First-principles data

Sc5HfN6 (C2/m), -1.5% uniaxial strain along [100]
functional: r2SCAN
unit-cell parameter a: 5.438 Å
b-axis length: 9.586 Å
cell parameter along the c axis: 5.524 Å
density ρ: 5.950 g/cc
⟨d_NN⟩: 2.223 Å
distance from hafnium to the closest atom in its first coordination shell: 2.203 Å

W2MoS4Te2 (Cm), -1% uniaxial strain along [010]
functional: mTASK
calculated bandgap: 1.18 eV

Rb3RhH6 (Fm-3m), at 1.5 GPa
functional: WC
calculated E_g^dir: 3.051 eV

CuIn₈Ni₂Pd (P422)
functional: PBEsol
volume: 18.7 Å^3/atom

1T-titanium(IV) sulfide
functional: HSE06+D3(BJ)
remark: doubtful: it includes the strain energy of another functional's geometry
relative energy E_rel (reference: C2/m structure): -252.8 meV/atom

lead metavanadate (P3̄1m)
functional: MACE-MPA-0 (machine-learned potential)
remark: without LO-TO splitting
highest phonon wavenumber at q = 0 (without LO–TO splitting): 709 1/cm

HfO₆SnSr₂ (Fm3̄m), at 10 GPa
functional: DD-r²SCANH
calculated E_g^dir: 7.532 eV

xenon (Fm3̄m)
functional: PBE0-1/3
calculated bandgap: 8.73 eV
lab value: Xe (solid, Fm-3m): band gap 9.33 eV

hydrogen chloride (Fm3̄m), at 1.5 GPa
functional: SCAN
near-Fermi-level density of states (DOS, window half-width ≈ 0.2 eV): 0.285 states/eV per atom
mean magnitude of the group velocity on the Fermi surface: 3.024 10⁵ m/s

Cr7Ge (Pm-3)
functional: mBEEF
near-Fermi-level density of states (DOS, window half-width ≈ 0.2 eV): 0.763 states/eV per atom

Al₇P₆Sb (Cm), +1.5% uniaxial strain along [010], other dimensions held
functional: PBEsol
effective mass of electrons: 0.33 m_e

VNiSi (Pnma), -2.4% uniaxial strain along [001]
functional: r2SCAN
near-Fermi-level density of states (DOS, window half-width ≈ 0.4 eV): 0.728 states/eV per atom
strain energy per atom: 5.452 meV/atom
axial stress under uniaxial loading (tensile positive): -6.203 GPa

CaCrRh2 (P4/mmm), at 3 GPa
functional: PBEsol
relative change in volume ΔV/V_0: -2.203 %

Ag₂AlSc₄Tl (R3̄m)
functional: PET-OMat-S (machine-learned potential)
remark: without LO-TO splitting
highest phonon wavenumber at q = 0 (without LO–TO splitting): 259 1/cm

C₂GeSi₂Sn (I4̄m2)
functional: PBEsol
volume: 15.3 Å^3/atom

CaI₆K₂Pb (Fm3̄m)
functional: HSE06
formation enthalpy: -1.39 eV atom⁻¹

CoGe (P6/mmm)
functional: PBEsol
elastic stiffness coefficient c33: 358.1 GPa
elastic stiffness coefficient c44: 95.81 GPa
ν_H: 0.256
polycrystalline longitudinal elastic wave velocity v_l: 6.276 km s⁻¹
S-wave velocity of the polycrystalline material: 3.595 km s⁻¹
Debye characteristic temperature from elastic data: 501.2 K
lab value: CoGe (P213): Debye temperature 403 K (calorimetric, T^3 term of the low-temperature heat capacity)

Fe₂MnPb₃ (Cmmm)
functional: LDA
near-Fermi-level density of states (DOS, window half-width ≈ 0.2 eV): 0.870 states/eV per atom
degree of spin polarisation around E_F: -32.82 %
largest local magnetic moment (spin contribution): 2.225 μ_B

BiHf₂N (R3m)
functional: vdW-DF2
formation enthalpy: -0.60 eV atom⁻¹

CoCr₈ (I4/mmm), +2.4% uniaxial strain along [100]
functional: PBEsol
cell parameter along the c axis: 2.803 Å
density ρ: 7.808 g/cc
⟨d_NN⟩: 2.425 Å
distance from chromium to the closest atom in its first coordination shell: 2.405 Å
longest Cr bond length in the first coordination shell: 2.463 Å
average lateral strain: -0.664 %

AgAu₄Sc₅ (P4/mmm)
functional: PET-OMat-S (machine-learned potential)
lowest Γ-point phonon frequency excluding acoustic modes (imaginary reported as negative): 36.73 1/cm

BaCa2GaO4F (I4/mcm), -1% biaxial strain in the (001) plane
functional: PBEsol
strain energy per atom: 2.099 meV/atom
⟨σ_∥⟩ (tension positive): -2.221 GPa

InYZn (P6̄2m)
functional: PBEsol
formation enthalpy: -0.45 eV atom⁻¹

ScAgSe2 (P-3m1)
functional: mBEEF
effective mass of electrons: 0.72 m_e